Computed values

* Pt3In2 in P63/mmc: LAK V/N 20.0 A^3/atom
* face-centered cubic K: GGA-PBEsol (remark: doubtful) V/N 71.0 A^3/atom; vs measured: K (Im-3m): volume = 71.77 Å³/atom (66 K, diffraction)
* BaLaSn2O6 in R32: GGA-PBE V/N 15.1 A^3/atom
* Ti2SSe3 in No. 164, P-3m1 ordering, 12% unlike pairs: vdW-DF-C09 V/N 20.3 A^3/atom
* MnMoO4 in No. 65: PET-OMat-S (machine-learned potential) (remark: doubtful: it relaxed to a cell whose proportions differ from the given one's by over 8%) V/N 11.1 A^3/atom; vs measured: MnMoO4 (C2/m): volume = 14.23 Å³/atom (diffraction)
* WTaSe4 in No. 164, -0.8% [1-100] uniaxial strain: PBE+D3(BJ) V/N 20.5 A^3/atom
* GaInAsP in No. 1: GGA-PBE V/N 25.0 A^3/atom
* HgZnSSe in No. 160, -1% equibiaxial strain in (0001): GGA-PBEsol V/N 23.6 A^3/atom
* In3GaSe4 in I-42m, +1% biaxial strain in the (001) plane: r²SCAN V/N 27.7 A^3/atom
* Fe2PBr in No. 166: GGA-PBEsol V/N 14.4 A^3/atom
* SnHfZn2O6 in No. 146, -0.5% [0001] uniaxial strain: GGA-PBE V/N 11.8 A^3/atom
* K2NiF4-type CoK2F4 in No. 139: PET-OMat-S (machine-learned potential) V/N 16.1 A^3/atom
* Al3Ni2Pt in No. 42, +2.4% [100] uniaxial strain: r²SCAN V/N 13.5 A^3/atom
* Mn2BaB2O6 in No. 140: PBE+U V/N 14.8 A^3/atom
* Ta2Nb5C7 in C2/m, C2/m order with 38% unlike pairs: GGA-PBE V/N 11.2 A^3/atom
* CSi9 in No. 44: GGA-PBEsol V/N 17.7 A^3/atom
* Al2Ga3As3Sb2 in No. 119: GGA-PBEsol V/N 25.6 A^3/atom
* AlTiN2 in No. 156: MACE-MPA-0 (machine-learned potential) V/N 11.3 A^3/atom
* Ga6InAlAs8 in No. 121, +1% [100] uniaxial strain: PET-OMat-S (machine-learned potential) V/N 24.6 A^3/atom
* Si in Ia-3: PET-OMAD-S (machine-learned potential) V/N 18.0 A^3/atom; vs measured: volume = 18.26 Å³/atom (diffraction)
* NbW2RuO8 in No. 65: GGA-PBEsol V/N 11.0 A^3/atom
* Mg3ZnCd2S3Se3 in Cm, -1.5% uniaxial strain along [010]: r²SCAN V/N 24.5 A^3/atom
* NiPtRu2Si4 in No. 6: GGA-PBE V/N 13.7 A^3/atom
* Ca2OF2 in No. 65, P = 3 GPa: PBE+D3 V/N 14.0 A^3/atom
* w-BN, -1% [1-100] uniaxial strain: GFN1-xTB (tight binding) V/N 5.9 A^3/atom; vs measured: unstrained BN (F-43m): volume = 5.91 Å³/atom (diffraction)
* NiSi in No. 59, P = 12 GPa: GFN1-xTB (tight binding) (remark: doubtful: it relaxed to a cell whose proportions differ from the given one's by over 8%) V/N 12.1 A^3/atom; vs measured: NiSi (Pnma) at ambient pressure: volume = 12.10 Å³/atom (diffraction)
* WMnCo2P2 in Pmn21, +2% biaxial strain in the (100) plane: MACE-MPA-0 (machine-learned potential) V/N 11.8 A^3/atom
* FeNi5 in P-3m1, +1.2% uniaxial strain along [0001]: PET-OMat-S (machine-learned potential) V/N 11.0 A^3/atom
* ZnCdSSe in No. 160: Stillinger-Weber (force field) V/N 23.8 A^3/atom
* AlRuLa2O6 in No. 87, +0.75% equibiaxial strain in (001): GGA-PBEsol V/N 11.5 A^3/atom
* BaPtSi3 in I4mm: RPBE V/N 20.5 A^3/atom
* PdRb2Te2 in No. 71, +3% equibiaxial strain in (001): DFT-LDA V/N 33.7 A^3/atom